Computed values

| formula | space group | case | theory | remark | result | experiment |
|---|---|---|---|---|---|---|
| tetragonal rubidium indium bromide (Rb2InBr5) | P4/mmm | - | r²SCAN | doubtful | hole conductivity effective mass (directional harmonic mean) 1.179 m_0 | - |
| rhombohedral potassium palladium arsenide (K4PdAs2) | R-3m | (0001) surface plane, d_slab = 9.2 Å | BLYP | - | vacuum work function 1.64 eV | - |
| tetragonal Co-Ga-Al compound Co3GaAl2 | P4/mmm | Pb-on-Ga substitution (PbGa), 1 out of 4 | r²SCAN | - | electronic density of states near the Fermi level (within about 0.4 eV) 0.426 states/eV per atom; spin polarization near EF 18.39 %; total spin magnetic moment of the cell 4.162 Bohr magnetons; maximum atom-resolved spin moment 0.691 Bohr magnetons | - |
| MgAg3Ga3 | R-3m | (10-11) surface, 12.6 Å film | GGA-PBEsol | doubtful | electronic density of states near the Fermi level (within about 0.2 eV) 0.273 states/eV per atom | - |
| tetragonal ordered In0.75Ga0.25P0.5As0.5 | P-4m2 | Cd-on-In substitution (CdIn) (site 3 of 3), 1 out of 12 | r2SCAN+rVV10 | - | calculated largest Eg near the Fermi energy 0.558 eV; calculated HOMO-LUMO gap 0.000 eV | - |
| rhombohedral rubidium neodymium oxide (RbNdO2) | R-3m | - | MS-B86bl | - | atomic volume 19.2 Å³ per atom | volume = 18.70 Å³/atom (diffraction) |
| trigonal Sc2CF2 | P-3m1 | Si-on-C substitution (SiC), 12.5% Si substitution | HISS | - | calculated largest Eg near the Fermi energy 1.576 eV; calculated HOMO-LUMO gap 1.576 eV | - |
| tetragonal La-Y-Ga compound La4YGa5 | P4/mmm | (101) surface plane, d_slab = 10.8 Å | DFT-LDA | - | electronic density of states near the Fermi level (within about 0.2 eV) 0.828 states/eV per atom | - |
| hafnium silicide (Hf3Si) | - | thin (111)-oriented layer, thickness ≈ 7 Å, Ti substituted for the outermost Hf | GGA-PBEsol | - | avg. NN distance rNN 2.765 Å; z_max − z_min of the atomic positions 4.666 Å; nearest-neighbor distance between a substituted site and the rest of the film 2.700 Å | - |
| AuCu3 | Pmmm | Pd substituting for Au, 1 in 8 | r²SCAN | - | unit-cell edge length a 2.707 Å; b 3.553 Å; c lattice constant 5.396 Å; doped-site bond distance d_avg, averaged over the 12 nearest neighbours 2.661 Å; relative variation of the volume per atom -0.705 % | - |
| KCuBi2S4 | P21 | Cd substituting for Cu, 1 in 4 | r²SCAN | - | unit-cell edge length a 4.141 Å; b 14.37 Å; c lattice constant 7.165 Å; doped-site bond distance d_avg, averaged over the 4 nearest neighbours 2.546 Å; relative variation of the volume per atom 2.579 % | - |
| tetragonal ytterbium nickel borocarbide (YbNi2B2C) | I4/mmm | P-on-C substitution (PC), 1 out of 5 | GGA-PBEsol | - | electronic density of states near the Fermi level (within about 0.4 eV) 1.611 states/eV per atom | - |
| monoclinic Mg-Pd-Ga compound Mg2Pd2Ga3 | C2/m | (001) surface plane, d_slab = 6.2 Å | WC | - | electronic density of states near the Fermi level (within about 0.2 eV) 0.872 states/eV per atom | - |
| SrZrO3 | Pnma | In substituting for Zr, 1 in 8 | r²SCAN | - | substitutional energy 8.05 eV | - |
| monoclinic copper tin bismuth telluride (CuSnBiTe3) | P21/m | - | PET-OMAD-S (machine-learned potential) | - | atomic volume 29.3 Å³ per atom | - |
| ZrPdAs | P31m | - | rev-vdW-DF2 | - | electronic density of states near the Fermi level (within about 0.4 eV) 0.599 states/eV per atom | - |
| Ti3W4 | R-3m | - | BEEF-vdW | - | atomic volume 16.2 Å³ per atom | - |
| monoclinic ordered Hf0.5Ti0.5SSe | C2/m | 2D form, 4L | rVV10 | - | vacuum work function 5.68 eV | - |
| tetragonal La-Ag-Zn compound La5AgZn4 | P4/mmm | (110) surface plane, d_slab = 10.5 Å | HSE12s | doubtful: the cells may differ in a second way, such as a distortion that only some of them made, so their differences needn't come from the stated change | vacuum work function 2.94 eV | - |
| monoclinic ordered Hf0.5Zr2.5C2 | C2/m | (100) surface plane, d_slab = 6.9 Å | HSE | - | calculated band-gap energy 0.00 eV | - |
| orthorhombic In2AlNP2 | Imm2 | - | SevenNet-0 (machine-learned potential) | - | atomic volume 20.3 Å³ per atom | - |
| orthorhombic beryllium zinc sulfide (BeZnS2) | Pmn21 | (010) surface plane, d_slab = 21.7 Å | WC | doubtful: it includes the strain energy of another functional's geometry | specific surface energy 0.59 J m⁻² | - |
| triclinic In4AlBP4As2 | P1 | - | PET-OMat-S (machine-learned potential) | - | compression modulus 66 GPa | - |
| cubic vanadium tungsten germanide (V6WGe) | Pm-3 | - | HISS | - | electronic density of states near the Fermi level (within about 0.4 eV) 0.523 states/eV per atom | - |